DFT results

According to r2SCAN-L, Na<sub>3</sub>NbSe<sub>4</sub> (I-43m) has a ΔH<sub>f</sub> of -1.1 eV/atom.
According to TASK, MgPb<sub>2</sub>SSe<sub>2</sub> (P3m1) has a m<sub>e</sub>* of 0.30 m₀.
According to GGA-PBEsol, Cs2GeSeTe (P21/m) has a theoretical density of 4.314 g cm⁻³, an average nearest-neighbor distance ⟨d<sub>NN</sub>⟩ of 2.931 angstrom, an a of 9.480 angstrom, a b-axis length of 4.397 angstrom, a c lattice constant of 10.23 angstrom and an angle β between the conventional lattice vectors a and c of 100.3 deg.
According to HSEsol, Mg2SeTe (R-3m) (-1.6% biaxial strain in the (0001) plane) has a calculated lowest direct band-gap energy E<sub>dir</sub> of 2.034 eV.
According to SOGGA11, SrHfO<sub>3</sub> (R-3) has a V/N of 16 Å3/atom.
At the mBEEF level, RbBa2AgBr6 (R3) (remark: doubtful: it includes the strain energy of another functional's geometry) shows a ΔH<sub>f</sub> of -2.0 eV/atom.
According to MS-B86bl, NaInZrF<sub>6</sub> (P312) has a calculated lowest direct band-gap energy E<sub>dir</sub> of 5.100 eV.
At the BEEF-vdW level, Y<sub>3</sub>AlO (Pm-3m) shows a lowest optical phonon frequency at Γ (imaginary shown as negative) of 146.4 1/cm.
According to rVV10, Bi4TeSe5 (Cm) (remark: doubtful: the gap is so narrow that the bands may be crossed or inverted) has a calculated E<sub>gap</sub> of 0.1 eV.
According to optB88-vdW, RbPtO<sub>6</sub>Cl (P312) (uniaxial strain ∥ [0001]: -1%) has a V/N of 15 Å3/atom.
According to GGA-PBEsol, Au<sub>3</sub>Cu (I4/mmm) (biaxially strained by +1.2% in the (100) plane) has a lowest optical phonon frequency at Γ (imaginary shown as negative) of 79.20 1/cm.
At the MACE-MPA-0 (machine-learned potential) level, A15 Ta<sub>3</sub>Au (biaxially strained by -1% in the (001) plane) shows a V/N of 17 Å3/atom. When unstrained Ta3Au (Pm-3n) is measured, the volume is 17.78 Å³/atom (diffraction).